First-principles data

AFQMC on the volume (with the RPA's size correction and r2SCAN's curve) run on BeSiN2 (Pmc21) finished: AFQMC atomic volume = 8.35 A^3/atom, bulk modulus K calculated with AFQMC = 238 GPa [measured: BeSiN2 (Pna21): volume = 8.36 Å³/atom (diffraction)]